Benchmark for ilmenite CdSnO3 (R-3)

Lattice constant a: calculated: r²SCAN 5.49 Å; LDA 5.438 Å; HSE06 5.463 Å; PBE 5.556 Å; PBEsol 5.493 Å | experiment: 5.453 Å; 5.454 Å (ilmenite)
Band gap: calculated: HSE06 2.79 eV; DD-RSH-CAM 3.62 eV; PBE0 3.49 eV; PBEsol 1.04 eV; r²SCAN 1.78 eV; G0W0 from r²SCAN 3.14 eV; GW (G0W0 from r²SCAN) 2.70 eV; G0W0 with spin-orbit coupling 3.08 eV; GW (G0W0 from HSE06) 3.11 eV; LDA 1.07 eV; revTPSS 1.20 eV; HSEsol 2.61 eV; evGW0@r²SCAN 2.69 eV; PW91 1.17 eV | experiment: 3.07 eV (ilmenite)
Lattice constant c: calculated: r²SCAN 15.06 Å; LDA 14.73 Å; HSE06 15.07 Å; PBEsol 14.99 Å; PBE 15.28 Å | experiment: 14.968 Å (ilmenite); 14.96 Å